DFT results

At the DFT (LDA) level, rutile VO2 shows a N(E) within ~0.2 eV of EF of 0.559 states/eV per atom, a spin polarization near EF of 78.58 % and a largest local magnetic moment (spin contribution) of 0.973 μB.
At the DFT-PBE level, 4H-Ag(0001) surface (P63/mmc) (16.9 Å film) shows a N(E) within ~0.2 eV of EF of 0.296 states/eV per atom.
At the DFT-PBE level, the (11-20) surface of CoCu3Al2 (R-3m) (3.9 Å film) shows a N(E) within ~0.2 eV of EF of 0.815 states/eV per atom and a largest local magnetic moment (spin contribution) of 1.226 μB.
According to DFT (LDA), a (110)-cut slab of SnPbS2 (about 12 Å thick ({100} on the underlying cubic axes), with Cd for the outermost Pb) (remark: doubtful) has a N(E) within ~0.2 eV of EF of 0.097 states/eV per atom.
At the optB88-vdW level, TaNb3AsP3 (Cm) (remark: doubtful) shows a N(E) within ~0.2 eV of EF of 0.146 states/eV per atom.
At the DFT-PBEsol level, the (11-20) surface of CoCu (R-3m) (6.2 Å film) shows a N(E) within ~0.2 eV of EF of 0.964 states/eV per atom, a spin polarization near EF of -71.33 % and a largest local magnetic moment (spin contribution) of 1.811 μB.
According to DFT (LDA), Hf2SSe2Te (Pm) (remark: doubtful) has a N(E) within ~0.2 eV of EF of 0.120 states/eV per atom.
At the r2SCAN+rVV10 level, Zr2CS MAX phase (P63/mmc) shows a N(E) within ~0.2 eV of EF of 0.196 states/eV per atom.
At the DFT-r2SCAN level, a sheet of ZrSnS2Se2 (Pm) (1 layer) shows a N(E) within ~0.2 eV of EF of 0.147 states/eV per atom.
According to DFT-r2SCAN, CoNiSi2(110) surface (Pmm2) (8.7 Å film) has a N(E) within ~0.2 eV of EF of 0.527 states/eV per atom.
At the optB88-vdW level, the (100) surface of RhCo (Pmmn) (7.8 Å film) shows a N(E) within ~0.2 eV of EF of 1.722 states/eV per atom, a spin polarization near EF of -16.14 % and a largest local magnetic moment (spin contribution) of 1.804 μB.
At the DFT-PBE level, Cd2AsBr (P3m1) shows a N(E) within ~0.2 eV of EF of 0.136 states/eV per atom.
According to DFT-PBEsol, CeAl3(111) surface (Pm-3m) (5.0 Å film) (remark: doubtful) has a N(E) within ~0.2 eV of EF of 2.784 states/eV per atom.
According to r2SCAN+rVV10, a (110)-cut slab of SrCd (about 11 Å thick) has a N(E) within ~0.2 eV of EF of 0.893 states/eV per atom.
At the DFT (LDA) level, the (001) surface of tetragonal WSi2 (I4/mmm) (11.8 Å film) shows a N(E) within ~0.2 eV of EF of 0.533 states/eV per atom.
According to DFT-PBE, Nb4AlTe8(001) surface (F-43m) (5.6 Å film) has a N(E) within ~0.2 eV of EF of 0.968 states/eV per atom.
According to DFT-PBE, Heusler-type Mn3Si (remark: doubtful) has a N(E) within ~0.2 eV of EF of 0.732 states/eV per atom, an average Fermi velocity of 1.921 10⁵ m/s, a spin polarization near EF of 90.61 % and a largest local magnetic moment (spin contribution) of 2.523 μB. In the lab, Mn3Si (Fm-3m) shows an ordered moment of 0.19 μB (single crystal, for Mn, single-crystal neutron diffraction).
At the DFT-PBEsol level, the (010) surface of FeCoB2 (Pmc21) (7.8 Å film) shows a N(E) within ~0.2 eV of EF of 0.780 states/eV per atom, a spin polarization near EF of -27.15 % and a largest local magnetic moment (spin contribution) of 1.977 μB.
According to DFT-r2SCAN, Li2PdGa(110) surface (F-43m) (12.8 Å film) has a N(E) within ~0.2 eV of EF of 0.410 states/eV per atom.
At the r2SCAN+D3(BJ) level, a two-dimensional structure of TaVS5 (Pmm2) (2 layers) shows a N(E) within ~0.2 eV of EF of 0.207 states/eV per atom.
At the DFT-PBE level, HfMoN2(11-20) surface (P-6m2) (10.8 Å film) shows a N(E) within ~0.2 eV of EF of 0.594 states/eV per atom.
At the DFT-PBEsol level, gray antimony (Sb) (remark: doubtful) shows a N(E) within ~0.2 eV of EF of 0.086 states/eV per atom.
According to DFT-r2SCAN, Mn2CoPd(110) surface (P4/mmm) (4.1 Å film) has a N(E) within ~0.2 eV of EF of 0.603 states/eV per atom, a spin polarization near EF of -48.39 % and a largest local magnetic moment (spin contribution) of 3.898 μB.
According to DFT-r2SCAN, hcp Zn has a N(E) within ~0.2 eV of EF of 0.179 states/eV per atom and an average Fermi velocity of 14.88 10⁵ m/s.